DFT results

Compound  Symmetry  System  Theory  Remark  Result  expt.
NiFe  Pm-3m  -  PBE  -  calculated density 8.206 g/cm^3; mean NN distance 2.469 angstrom; a-axis lattice constant 2.851 angstrom; mean bond length between the Ni site and its 8 nearest neighbours 2.469 angstrom  NiFe (tetrataenite, P4/mmm): density = 8.275 g/cm³ (calculated from cell)
Al1 As3 Ga2  No. 156  -  LDA  -  mean NN distance 2.433 angstrom; a-axis lattice constant 3.978 angstrom; lattice constant c 9.737 angstrom; mean bond length between the As site and its 4 nearest neighbours 2.436 angstrom  -
ordered ZnGe₀.₂₅Si₀.₇₅As₂  No. 81  -  LDA  -  E_f -0.2 eV per atom  -
As7 Co12 Eu1 Tm1  No. 174  -  PBE+U  4f levels left out  theoretical lowest unoccupied minus highest occupied band energy on the Brillouin-zone sampling grid (can exceed the band gap, 0 if smaller than 0.1 eV) 0.00 eV  -
cubic lead hafnium oxide  No. 221  -  r2SCAN  -  bulk modulus B_0 186 GPa  PbHfO3 (orthorhombic perovskite, Pbam): bulk modulus = 142 GPa
Hf5S6Se4  Cm  -3% biaxial strain in the (001) plane, other dimensions held  rev-vdW-DF2  -  theoretical E_g^dir 0.501 eV  -
Sb2 Sn1 Te4  -  freestanding sheet, ε_biax = +0.75% in plane  r2SCAN  -  electron band mass 0.11 m₀  -
Al4 Ni3 Pt1  No. 123  uniaxially strained by -3% along [110]  PBEsol  -  theoretical bandgap energy 0.0 eV  -
SnPbGeSi  Pmm2  +3% biaxial strain in the (001) plane  SCAN  -  D(E) averaged from about 0.4 eV below to about 0.4 eV above E_F 0.096 states/eV per atom  -
Mn2IrPd  P4/mmm  -  PET-OMat-S (machine-learned potential)  not the ground state  mean atomic volume 15 Å3/atom  -
CdZnSSe  P3m1  +0.75% biaxial strain in the (0001) plane  r2SCAN  -  electron band mass 0.14 m₀  -
Al5 V2  No. 127  uniaxially strained by -1% along [100]  MACE-MPA-0 (machine-learned potential)  -  mean atomic volume 16 Å3/atom  -
ordered Mg₀.₅Hg₀.₂₅Zn₀.₂₅S  No. 8  -  PBEsol  -  bulk modulus B_0 62 GPa  -
Ge3C  P-4m2  -  PBE  -  mean atomic volume 18 Å3/atom  -
Al1 Au1 Bi2 Se5  No. 156  -  rev-vdW-DF2  -  mean atomic volume 25 Å3/atom  -
Mo1 Ru2 Ti1  No. 123  -  PBE  -  mean atomic volume 15 Å3/atom  -
C1 Hf6 N5  No. 12  uniaxially strained by -1.6% along [100]  PET-OMAD-S (machine-learned potential)  -  mean atomic volume 11 Å3/atom  -
ordered W₀.₂₅Mo₀.₇₅Te₂  No. 25  uniaxially strained by -2% along [001]  rev-vdW-DF2  -  a-axis lattice constant 3.551 angstrom; lattice parameter b 14.13 angstrom; lattice constant c 6.001 angstrom; calculated density 8.230 g/cm^3; mean NN distance 2.718 angstrom; min. Te–1NN distance 2.717 angstrom  -
lead titanium oxide  No. 160  uniaxially strained by +1% along [0001]  MACE-MPA-0 (machine-learned potential)  -  mean atomic volume 13 Å3/atom  unstrained PbTiO3 (P4mm): volume = 12.62 Å³/atom (298 K, diffraction)
ordered Hg₀.₅Zn₀.₅S  No. 156  -  PET-OMAD-S+D3(BJ) (machine-learned potential)  -  bulk modulus B_0 70 GPa  -
ordered FeSe₀.₅Te₀.₅  No. 156  -  PW91  -  D(E) averaged from about 0.2 eV below to about 0.2 eV above E_F 1.355 states/eV per atom; average v_F 1.161 10⁵ m/s; maximum local spin moment 2.668 μB  -
Al1 As6 Ga5  No. 8  -  GFN1-xTB (tight binding)  -  polycrystalline shear modulus in the Voigt-Reuss-Hill approximation 29.16 GPa; Young's modulus E in the Hill approximation 74.07 GPa; Voigt-Reuss-Hill Poisson ratio ν_VRH 0.270; empirical Vickers hardness estimate 4.404 GPa; polycrystalline longitudinal elastic wave velocity v_l 4.377 km s⁻¹; polycrystalline shear wave velocity 2.457 km s⁻¹  -
Al1 Br2 N2 Nb1  No. 6  -  PBE+D3(BJ)  -  min. N–1NN distance 1.915 angstrom; largest N–ligand distance in the first coordination shell 1.989 angstrom  -
ordered Ga₀.₅Al₀.₅N  No. 156  under biaxial strain of +4.5% in the (0001) plane  PBEsol  -  electron band mass 0.21 m₀  -
Ge1 Sn2 Zr3  No. 8  -  MACE-MPA-0 (machine-learned potential)  -  polycrystalline shear modulus in the Voigt-Reuss-Hill approximation 33.73 GPa; Young's modulus E in the Hill approximation 90.98 GPa; Voigt-Reuss-Hill Poisson ratio ν_VRH 0.349; polycrystalline longitudinal elastic wave velocity v_l 4.437 km s⁻¹; polycrystalline shear wave velocity 2.139 km s⁻¹; θ_D from elastic constants 255.8 K  -
Cd1 Ge1 In2 O6  No. 187  -  SevenNet-l3i5 (machine-learned potential)  -  bulk modulus B_0 104 GPa  -
Y2Mn2O7  Fd-3m  -  vdW-DF-cx  -  electron band mass 0.69 m₀  -
Ba1 Hf2 O6 Sn1  No. 38  uniaxially strained by +1% along [100]  PBE  -  strain energy per atom 1.050 meV atom⁻¹; uniaxial stress σ (positive in tension) 2.355 GPa  -
ordered In₀.₇₅Ga₀.₂₅Se₀.₅S₀.₅  No. 156  (0001)-plane biaxial strain: +3%, cell clamped out of plane  PBE+D3(BJ)  -  electron band mass 0.20 m₀  -
Ca6SnGeO2  I4/mmm  -  PBEsol  -  mean atomic volume 21 Å3/atom  -
Cu2GaInO4  P-3m1  -  SevenNet-0+D3(BJ) (machine-learned potential)  -  lowest q = 0 optical phonon frequency ν_opt (minus sign if imaginary) 29.65 cm^-1  -
Cl4 Pb1 Sn1  No. 166  -  LDA  -  polycrystalline shear modulus in the Voigt-Reuss-Hill approximation 9.01 GPa; Young's modulus E in the Hill approximation 24.16 GPa; C11 47.47 GPa; C12 24.18 GPa; C13 23.57 GPa  -